DFT results

RhSn2 (space group Cmce), +2% axial strain in the [100] direction by DFT-HSE06 => atomic volume 20.5 Å³ per atom [experimental value: unstrained RhSn2 (I4/mcm): volume = 19.37 Å³/atom (diffraction)]
Hf3TiFe8 (space group R3m), biaxial ε_∥ = -1.5%, (10-10) plane by DFT-PBEsol (remark: doubtful) => atomic volume 13.0 Å³ per atom
Ni9ZnGa2 (space group P4/mmm) by DFT-PBEsol => atomic volume 11.0 Å³ per atom
TaPd6Zn (space group P4/mmm), at 9 GPa by DFT-HSE06 => atomic volume 14.3 Å³ per atom
wurtzite CdO (space group P63mc), -2% uniaxial strain along [11-20] by DFT-PBEsol => atomic volume 16.2 Å³ per atom [experimental value: unstrained CdO (Fm-3m): volume = 12.95 Å³/atom (diffraction)]
RbNaZnO2 (space group C2/c) by DFT-r2SCAN => atomic volume 15.7 Å³ per atom
MoRuGe (space group P-6m2) by DFT (LDA) => atomic volume 14.0 Å³ per atom
C34H42N6NiS4 (space group P-1), at 2 GPa by r²SCAN+rVV10 (remark: doubtful: the cell isn't fully relaxed) => atomic volume 8.7 Å³ per atom [experimental value: C34H42N6NiS4 (P-1) at ambient pressure: volume = 10.96 Å³/atom (296 K, diffraction)]